DFT results

AM05 predicts that Ge1 N4 Si1 Zn2 in I-42m, No. 121 (-3% [001] uniaxial strain) has a volume of 10.7 Å³/atom.

PET-OMAD-S (machine-learned potential) gives Cu2InAlTe2Se2 in P1 a volume of 25.3 Å³/atom.

HSE gives Mg2 Pb4 S1 Se4 Te1 in C2/m, No. 12 a volume of 26.9 Å³/atom.

r²SCAN gives As1 Rb1 Zn1 in P4/nmm, No. 129 a volume of 26.3 Å³/atom.

GGA-PBEsol gives Ag1 Mo6 Ru1 in Pm-3, No. 200 a volume of 15.2 Å³/atom.

GGA-PBEsol gives Co1 Ru1 Si3 V1 in R3m, No. 160 a volume of 13.9 Å³/atom.

r²SCAN predicts that germanium(IV) sulfide in Fdd2, No. 43 has a volume of 28.0 Å³/atom. Measurements on it find a volume of 24.82 Å³/atom (diffraction).

LDA gives sodium bisulfide in I4/m, No. 87 ((001) biaxial strain, ε = -1.2%) a volume of 15.3 Å³/atom.

HSEsol predicts that Bi1 Na1 Se1 Te1 in R3m, No. 160 has a volume of 28.9 Å³/atom.

r2SCAN+D3(BJ)-ATM gives HfTi2SiC4 in P3m1 (+1.6% biaxial strain in the (0001) plane) a volume of 13.1 Å³/atom.

HSE06+D3(BJ) gives Y3ScS6 in Cm a volume of 23.0 Å³/atom.

optPBE-vdW gives Ti4Zn in I4/mmm a volume of 16.7 Å³/atom.

optB88-vdW gives Rh3 Si1 Y2 in R-3m, No. 166 a volume of 17.5 Å³/atom.

HSE gives Ag1 Cu1 Hg1 Sn1 Te4 in I-4, No. 82 (P = 2 GPa) a volume of 30.8 Å³/atom.

BEEF-vdW gives Fe3 Ge1 in Fm-3m, No. 225 (-2.4% [111] uniaxial strain) a volume of 11.7 Å³/atom. Experiment gives unstrained Fe3 Ge1 (P63/mmc) a volume of 12.21 Å³/atom (diffraction).

rVV10 predicts that GeH3Cl in Cmc21 has a volume of 15.5 Å³/atom.